Simulation summary

When PbBi2S4 (Pnma) is measured, the bulk modulus is 51 GPa (galenobismutite, single crystal, third-order Birch-Murnaghan fit to 20.9 GPa, X-ray diffraction under pressure). AM05 gives galenobismutite (PbBi<sub>2</sub>S<sub>4</sub>) (remark: it relaxed far from the starting structure) a bulk modulus of 31 GPa. PBEsol, Reuss's bound, as under hydrostatic pressure gives alpha-quartz-type GaAsO<sub>4</sub> a bulk modulus of 33 GPa. Experiment gives Ti5Si3 (P63/mcm) a bulk modulus of 140 GPa (single crystal, Hill average of elastic constants measured by resonance). revPBE predicts that Ti<sub>5</sub>Si<sub>3</sub> (space group P6<sub>3</sub>/mcm) has a bulk modulus of 134 GPa. Experimentally, MgCO3 (R-3c) has a bulk modulus of 114 GPa (magnesite). vdW-DF-cx, Reuss's bound, as under hydrostatic pressure predicts that calcite-type MgCO<sub>3</sub> has a bulk modulus of 104 GPa. AM05 gives Ru$_2$CeSi$_2$ (space group I4/mmm, #139) a bulk modulus of 164 GPa. In the lab, DyVO4 (I41/amd) shows a bulk modulus of 140 GPa (from the elastic constants). r²SCAN0 gives DyVO<sub>4</sub> (space group I4<sub>1</sub>/amd) a bulk modulus of 152 GPa. In the lab, BaFeSi4O10 (P4/ncc) shows a bulk modulus of 62 GPa (gillespite I (tetragonal), single crystal, isothermal, static compression). PBEsol, Reuss's bound, as under hydrostatic pressure gives BaFeSi<sub>4</sub>O<sub>10</sub> (space group P4/ncc) a bulk modulus of 82 GPa. Experimentally, B4C (R-3m) has a bulk modulus of 248 GPa. PET-OMat, Reuss's bound at 300 K, on a structure that the potential relaxed and DFT didn't predicts that B<sub>4</sub>C (space group Cm) has a bulk modulus of 220 GPa. Experiment gives Cr2O3 (R-3c) a bulk modulus of 233.9 GPa (α-Al2O3 type (trigonal), single crystal, 293 K, adiabatic, Hill average, ultrasonic pulse). HSEsol gives eskolaite (Cr<sub>2</sub>O<sub>3</sub>) a bulk modulus of 254 GPa. When Be (P63/mmc) is measured, the bulk modulus is 110 GPa (hcp, 298 K, annealed). optB86b-vdW gives Be (space group P63/mmc) a bulk modulus of 121 GPa. Experiment gives Li2IrO3 (C2/m) a bulk modulus of 106 GPa (single crystal, synchrotron single-crystal XRD to 3.8 GPa). AM05 predicts that α-Li<sub>2</sub>IrO<sub>3</sub> has a bulk modulus of 123 GPa. Measurements on ScAlO3 (Pnma) find a bulk modulus of 218 GPa (GdFeO3-type perovskite, isothermal, from high-pressure compression). rVV10 predicts that ScAlO<sub>3</sub> perovskite has a bulk modulus of 207 GPa. In experiments on Au (Fm-3m), the bulk modulus is 173 GPa. HSE06+D3 gives fcc Au a bulk modulus of 181 GPa. Measurements on MoSe2 (P63/mmc) find a bulk modulus of 45.7 GPa. revPBE+D3 predicts that 2H-MoSe<sub>2</sub> (space group P6<sub>3</sub>/mmc) has a bulk modulus of 68 GPa. Measurements on CdSe (P63mc) find a bulk modulus of 53 GPa (wurtzite). r2SCAN gives wurtzite CdSe (space group P6<sub>3</sub>mc) a bulk modulus of 51 GPa. In the lab, TiCr2 (P63/mmc) shows a bulk modulus of 159 GPa (C14). RPBE gives C14 TiCr2 (space group P63/mmc) a bulk modulus of 186 GPa. When Ho (P63/mmc) is measured, the bulk modulus is 40.2 GPa (hexagonal). r2SCAN predicts that hcp Ho (space group P6<sub>3</sub>/mmc) has a bulk modulus of 44 GPa. In the lab, Ca(OH)2 (P-3m1) shows a bulk modulus of 32.4 GPa (trigonal portlandite (brucite group), single crystal, Brillouin spectroscopy). revTPSS gives Ca(OH)2 (space group P-3m1) a bulk modulus of 29 GPa. Experimentally, Sr3(PO4)2 (R-3m) has a bulk modulus of 89.5 GPa (powder, room-temperature synchrotron XRD in multianvil press to 20 GPa). HSEsol gives α-Sr3(PO4)2 (space group R-3m) a bulk modulus of 100 GPa. revPBE+D3, Reuss's bound, as under hydrostatic pressure gives huntite-type GdFe<sub>3</sub>(BO<sub>3</sub>)<sub>4</sub> (remark: D3 may have made this false) a bulk modulus of 148 GPa. revPBE+D3 predicts that PrAlO3 (space group R-3c) has a bulk modulus of 190 GPa. In experiments on CuBr (F-43m), the bulk modulus is 38.7 GPa. AM05 predicts that gamma-CuBr (space group F-43m) has a bulk modulus of 50 GPa. In experiments on ZrO2 (P21/c), the bulk modulus is 210 GPa (ZrO2 type, 7-coordinated). MS2, Reuss's bound, as under hydrostatic pressure gives monoclinic ZrO<sub>2</sub> (space group P2<sub>1</sub>/c) a bulk modulus of 163 GPa. When Cr2AlC (P63/mmc) is measured, the bulk modulus is 165 GPa (powder, synchrotron X-ray diffraction in diamond-anvil cell). rev-vdW-DF2 predicts that 211 MAX phase Cr<sub>2</sub>AlC has a bulk modulus of 181 GPa. In experiments on CaSi2O5 (C2/c), the bulk modulus is 178.2 GPa (single crystal, single-crystal X-ray diffraction to 5.9 GPa). r²SCAN, Reuss's bound at 300 K predicts that titanite-type CaSi<sub>2</sub>O<sub>5</sub> has a bulk modulus of 169 GPa. Experiment gives Li (Im-3m) a bulk modulus of 11.6 GPa (isothermal). vdW-DF-cx predicts that body-centered cubic Li has a bulk modulus of 13 GPa. optB86b-vdW predicts that A15 Cr<sub>3</sub>Si has a bulk modulus of 256 GPa. As measured, Hf (P63/mmc) has a bulk modulus of 109 GPa (hcp, polycrystal, 298 K). rev-vdW-DF2 predicts that α-Hf has a bulk modulus of 113 GPa. In the lab, ZrCoSb (F-43m) shows a bulk modulus of 135 GPa. rVV10 gives half-Heusler ZrCoSb (space group F-43m) a bulk modulus of 130 GPa. When ThO2 (Fm-3m) is measured, the bulk modulus is 193 GPa (single crystal, 298 K, from ultrasonic single-crystal constants). PET-MAD, Reuss's bound at 300 K, on a structure that the potential relaxed and DFT didn't predicts that ThO2 (space group Fm-3m) has a bulk modulus of 163 GPa. When BaTiO3 (Pm-3m) is measured, the bulk modulus is 200 GPa (cubic perovskite). BLYP gives cubic perovskite BaTiO<sub>3</sub> a bulk modulus of 152 GPa. Measurements on ZnSiP2 (I-42d) find a bulk modulus of 97.5 GPa (powder). PBEsol, Reuss's bound at 300 K, on the crystal relaxed again in that predicts that chalcopyrite ZnSiP<sub>2</sub> has a bulk modulus of 90 GPa.